Computed values

Q: What does HSE give for BaSrCu3O5 (Amm2)?
A: The DOS within ~0.4 eV of EF is 0.214 states/eV per atom and the Sr₂Cu₃O₅–Ba₂Cu₃O₅ mixing energy (Cmmm endmembers as reference) is 13.12 meV per atom.

Q: What does GGA-PBEsol give for pyrite-type GeN2 (Pa-3) (+0.5% biaxial strain in the (001) plane)?
A: The average volume per atom is 8.6 A^3/atom.

Task: estimate the AM05 result for Pb₅SSe₂Te₂ (R3m) (remark: doubtful: it includes the strain energy of another functional's geometry).
Answer: formation energy -0.45 eV atom⁻¹

Task: estimate the HSE result for ScIrCu (Cmcm).
Answer: average volume per atom 16.1 A^3/atom

Q: What does DFT-LDA give for GaAlB₂N₄ (Pm)?
A: The average electron effective mass is 0.79 m_0.

Task: estimate the GGA-PBEsol result for CaAg₂SiTe₄ (I4̄2m) (remark: without LO-TO splitting).
Answer: highest Γ-point phonon frequency 344 1/cm

Task: estimate the HSE12+SOC result for Cd₃Zn₂Se₂Te₃ (Imm2) (+1% (010) biaxial strain).
Answer: computed band gap Eg 1.44 eV

Q: What does r²SCAN give for Pb₃Sc₄O₉ (R3̄) (lattice fixed to that of Ba₃Sc₄O₉)?
A: The computed band gap Eg is 2.75 eV.

Q: What does DFT-LDA give for Sr2Pb (Fm-3m)?
A: The compression modulus is 28 GPa.

Q: What does M06-HF give for Pb₂Cd₂Se₃Te (Pm)?
A: The computed smallest direct gap is 6.414 eV.

Task: estimate the HSE result for ZnMoN2 (P63/mmc) (+0.5% biaxial strain in the (0001) plane).
Answer: computed band gap Eg 0.98 eV

Q: What does r²SCAN give for Ir₂CoNi (C2/m) (-0.75% uniaxial strain parallel to [100])?
A: The cell length a is 8.459 Å, the length of lattice vector b is 2.650 Å, the lattice constant c is 4.620 Å, the calculated density is 16.35 g/cm^3, the average nearest-neighbor distance ⟨dNN⟩ is 2.573 Å and the shortest center-to-vertex distance in the Ir coordination polyhedron is 2.569 Å.

Q: What does DFT-LDA give for InAl3P3As (Pmm2)?
A: The formation energy is -0.47 eV atom⁻¹.

Q: What does GGA-PBEsol give for In₆PSb₅ (C222) (remark: without LO-TO splitting)?
A: The highest Γ-point phonon frequency is 284 1/cm.

Measurements on HfO2 (P21/c) find a volume of 11.53 Å³/atom (diffraction).
Q: What does r²SCAN give for HfO2 (P42/nmc)?
A: The average volume per atom is 10.9 A^3/atom.

Task: estimate the WC result for Ti₂CoGe (F4̄3m).
Answer: DOS within ~0.2 eV of EF 0.411 states/eV per atom, average band velocity magnitude at EF 1.450 10⁵ m/s, degree of spin polarisation around EF 16.77 % and largest local spin magnetic moment μ_spin 1.111 Bohr magnetons